Task: estimate the optB88-vdW result for Pt2AgZn (space group Pmmm) (remark: without LO-TO splitting).
Answer: highest zone-center phonon frequency 199 cm-1

Task: estimate the GGA-PBE result for CaF2-type nickel disilicide (remark: without LO-TO splitting).
Answer: highest zone-center phonon frequency 313 cm-1

Q: What does CHGNet 0.3.0 (machine-learned potential) give for hexagonal WC (space group P-6m2) (remark: without LO-TO splitting)?
A: The highest zone-center phonon frequency is 415 cm-1.

Q: What does GGA-PBEsol give for calcium titanium oxide (space group R-3) (remark: without LO-TO splitting)?
A: The highest zone-center phonon frequency is 691 cm-1.

Task: estimate the r2SCAN+rVV10 result for TiS2 (space group P-3m1) (+2.4% biaxial strain in the (0001) plane, other dimensions held) (remark: without LO-TO splitting).
Answer: highest zone-center phonon frequency 356 cm-1

Task: estimate the DFT-LDA result for Mg3ZnO4 (space group P4/mmm) (-3% strain applied along the [001] axis) (remark: without LO-TO splitting).
Answer: highest zone-center phonon frequency 663 cm-1

Task: estimate the MACE-MPA-0 (machine-learned potential) result for Ca2ZrSnO6 (space group Fm-3m) (remark: without LO-TO splitting).
Answer: highest zone-center phonon frequency 824 cm-1

Q: What does rev-vdW-DF2 give for ScGaN2 (space group R-3m) (remark: without LO-TO splitting)?
A: The highest zone-center phonon frequency is 626 cm-1.

Q: What does PET-OMat-S (machine-learned potential) give for Al3Ga3P2As4 (space group Cm) (remark: without LO-TO splitting)?
A: The highest zone-center phonon frequency is 411 cm-1.

Task: estimate the CHGNet 0.3.0 (machine-learned potential) result for FePt2 (space group I4/mmm) (using the FeNi2 cell parameters) (remark: without LO-TO splitting).
Answer: highest zone-center phonon frequency 358 cm-1

Task: estimate the GGA-PBE result for a sheet of Zr2Se3S3 (remark: without LO-TO splitting).
Answer: highest zone-center phonon frequency 520 cm-1

Q: What does MACE-MPA-0 (machine-learned potential) give for Pb2SnZrO6 (space group P4/mmm) (remark: without LO-TO splitting)?
A: The highest zone-center phonon frequency is 710 cm-1.

Q: What does PW91 give for B2AsSb (space group P3m1) (biaxially strained by -2.4% in the (0001) plane) (remark: without LO-TO splitting)?
A: The highest zone-center phonon frequency is 666 cm-1.

Task: estimate the PET-OMat-S (machine-learned potential) result for Li2VNbO6 (space group Fm-3m) (remark: without LO-TO splitting).
Answer: highest zone-center phonon frequency 915 cm-1

Task: estimate the r²SCAN result for Sc2InAlO6 (space group R3) (remark: without LO-TO splitting).
Answer: highest zone-center phonon frequency 662 cm-1

Task: estimate the GFN1-xTB (tight binding) result for InGaP2 (space group P3m1) (+0.8% biaxial strain in the (0001) plane) (remark: without LO-TO splitting).
Answer: highest zone-center phonon frequency 336 cm-1
When unstrained InGaP2 (alloy, F-43m) is measured, the highest zone-centre phonon is 372 cm⁻¹ (infrared transmission).

Task: estimate the PBE+D3(BJ) result for alpha-PbO (space group P4/nmm) (remark: without LO-TO splitting).
Answer: highest zone-center phonon frequency 396 cm-1

Q: What does MACE-MPA-0+D3(BJ) (machine-learned potential) give for BaPbZr2O6 (space group Amm2) (remark: without LO-TO splitting)?
A: The highest zone-center phonon frequency is 738 cm-1.

Q: What does PET-MAD-S 1.6 (machine-learned potential) give for TaNbP2 (space group Imm2) (biaxially strained by -2% in the (010) plane) (remark: without LO-TO splitting)?
A: The highest zone-center phonon frequency is 380 cm-1.

Task: estimate the PET-OMAD-S (machine-learned potential) result for BePbSTe (space group R3m) (remark: without LO-TO splitting).
Answer: highest zone-center phonon frequency 584 cm-1

Q: What does CHGNet 0.3.0 (machine-learned potential) give for rutile-type nickel difluoride (biaxially strained by +1% in the (001) plane) (remark: without LO-TO splitting)?
A: The highest zone-center phonon frequency is 418 cm-1.

Q: What does AM05 give for α-nickel monosulfide (remark: without LO-TO splitting)?
A: The highest zone-center phonon frequency is 289 cm-1.
Experiment gives NiS (R3m) a highest zone-centre phonon of 370 cm⁻¹ (Raman).

Task: estimate the GGA-PBE result for calcium magnesium silicide (space group Pnma) (remark: without LO-TO splitting).
Answer: highest zone-center phonon frequency 286 cm-1

Task: estimate the GGA-PBE result for SnSi7 (space group Pm) (biaxially strained by +0.75% in the (100) plane) (remark: without LO-TO splitting).
Answer: highest zone-center phonon frequency 482 cm-1

Q: What does PBE+D3(BJ) give for TiAsCl (space group P3m1) (biaxially strained by +0.5% in the (0001) plane) (remark: without LO-TO splitting)?
A: The highest zone-center phonon frequency is 318 cm-1.

Q: What does PET-MAD-S 1.6 (machine-learned potential) give for HfSi5N8 (space group I-4) (remark: without LO-TO splitting)?
A: The highest zone-center phonon frequency is 985 cm-1.

Task: estimate the r²SCAN result for epsilon-iron monosilicide (space group P2_13) (remark: without LO-TO splitting).
Answer: highest zone-center phonon frequency 489 cm-1
In experiments on it, the highest zone-centre phonon is 454 cm⁻¹ (cubic B20, single crystal, 4 K, far-infrared reflectivity).

Task: estimate the PET-OMAD-S+D3(BJ) (machine-learned potential) result for Al3Ga3As4Bi2 (space group Cm) (remark: without LO-TO splitting).
Answer: highest zone-center phonon frequency 354 cm-1

Task: estimate the PBEsol+D3(BJ)-ATM result for zinc-blende InAs (space group F-43m) (+1.5% biaxial strain in the (110) plane) (remark: without LO-TO splitting).
Answer: highest zone-center phonon frequency 213 cm-1
When unstrained InAs (zincblende, F-43m) is measured, the highest zone-centre phonon is 217.4 cm⁻¹ (300 K, polarized micro-Raman).

Q: What does PET-MAD-S 1.6+D3(BJ) (machine-learned potential) give for half-Heusler HfPtGe (space group F-43m) (remark: without LO-TO splitting)?
A: The highest zone-center phonon frequency is 194 cm-1.

Task: estimate the MACE-MPA-0 (machine-learned potential) result for LaYSc2O6 (space group P-3m1) (remark: without LO-TO splitting).
Answer: highest zone-center phonon frequency 676 cm-1

Q: What does GGA-PBE give for hcp Sc (space group P63/mmc) (at 4.5 GPa) (remark: without LO-TO splitting)?
A: The highest zone-center phonon frequency is 255 cm-1.
In experiments on Sc (P63/mmc) at ambient pressure, the highest zone-centre phonon is 230.5 cm⁻¹ (inelastic neutron scattering).